DFT results

[r2SCAN] AlTiLa3S7 (P63, no. 173): lattice parameter along the a axis = 10.12 angstrom, c-axis lattice parameter = 6.288 angstrom
[r2SCAN] Au3RhHf2 (P4mm, no. 99), scandium dopant on a hafnium site (next to 6 Au and 4 Rh), sublattice concentration 1/8: lattice parameter along the a axis = 3.499 angstrom, c-axis lattice parameter = 8.707 angstrom, mean distance between the dopant and its 10 nearest neighbours = 2.883 angstrom, relative variation of the volume per atom = -0.009 %
[r2SCAN] FrCoF3 (P63/mmc): lattice parameter along the a axis = 6.376 angstrom, c-axis lattice parameter = 5.351 angstrom
[HSE06] Ba4P2O (Cmce): lattice parameter along the a axis = 7.155 angstrom, unit-cell parameter b = 16.60 angstrom, c-axis lattice parameter = 7.471 angstrom, mass density = 4.695 g/cm^3, mean nearest-neighbour (NN) spacing = 2.875 angstrom, minimum nearest-neighbour distance = 2.603 angstrom
[rev-vdW-DF2] BiSbS3 (C2/m, no. 12): lattice parameter along the a axis = 14.38 angstrom, unit-cell parameter b = 3.867 angstrom, c-axis lattice parameter = 8.980 angstrom, mass density = 5.690 g/cm^3, mean nearest-neighbour (NN) spacing = 2.577 angstrom, lattice angle β of the conventional cell = 93.79 degrees
[r2SCAN] HfK2PoO6 (Fm-3m, no. 225), tantalum dopant on a hafnium site, sublattice concentration 1/4: lattice parameter along the a axis = 8.219 angstrom, mean distance between the dopant and its 6 nearest neighbours = 1.990 angstrom, relative variation of the volume per atom = 0.396 %
[r2SCAN] Cu3AlPt2TaTi (Pmm2, no. 25): lattice parameter along the a axis = 3.865 angstrom, unit-cell parameter b = 3.902 angstrom, c-axis lattice parameter = 7.569 angstrom, mass density = 12.17 g/cm^3, mean nearest-neighbour (NN) spacing = 2.593 angstrom, mean separation ⟨d⟩ between aluminum and its 12 closest neighbors = 2.703 angstrom
[HSE06] WSi2O6 (C2/c): lattice parameter along the a axis = 9.883 angstrom, unit-cell parameter b = 8.527 angstrom, c-axis lattice parameter = 5.092 angstrom, mass density = 5.481 g/cm^3, mean nearest-neighbour (NN) spacing = 1.649 angstrom, lattice angle β of the conventional cell = 108.4 degrees
[r2SCAN] AuLaBaTe3 (Cmcm, no. 63), magnesium dopant on a gold site, sublattice concentration 1/6: lattice parameter along the a axis = 4.583 angstrom, unit-cell parameter b = 15.27 angstrom, c-axis lattice parameter = 11.92 angstrom, mean distance between the dopant and its 4 nearest neighbours = 2.774 angstrom, relative variation of the volume per atom = 0.781 %
[PBEsol] Ti8PdNi3 (P4/mmm): lattice parameter along the a axis = 2.996 angstrom, c-axis lattice parameter = 19.36 angstrom
[r2SCAN] GaZnIr (P-62m, no. 189): lattice parameter along the a axis = 7.109 angstrom, c-axis lattice parameter = 2.992 angstrom
[r2SCAN] CsCl-type RuV, copper dopant on a vanadium site, doped with 25% copper: lattice parameter along the a axis = 2.971 angstrom, mean distance between the dopant and its 8 nearest neighbours = 2.573 angstrom, relative variation of the volume per atom = -1.547 %
[r2SCAN] Ca2CuO3 (dicalcium cuprate) (Immm, no. 71), magnesium dopant on a copper site, sublattice concentration 1/5: lattice parameter along the a axis = 3.241 angstrom, unit-cell parameter b = 3.788 angstrom, c-axis lattice parameter = 12.20 angstrom, mean distance between the dopant and its 4 nearest neighbours = 1.951 angstrom, relative variation of the volume per atom = 0.701 %
[r²SCAN+D3(BJ)] GaIn3Te2Se2 (Pm, no. 6): lattice parameter along the a axis = 7.109 angstrom, unit-cell parameter b = 4.093 angstrom, c-axis lattice parameter = 8.947 angstrom
[r2SCAN] Ag2ZnAlF7 (Imma): lattice parameter along the a axis = 7.204 angstrom, unit-cell parameter b = 10.12 angstrom, c-axis lattice parameter = 7.611 angstrom; vs lab value: a = 7.237, b = 10.14, c = 7.59 Å (powder, on the paper's own axes)
[r2SCAN] AuLaS2 (Pnnm, no. 58): lattice parameter along the a axis = 6.271 angstrom, unit-cell parameter b = 7.373 angstrom, c-axis lattice parameter = 4.453 angstrom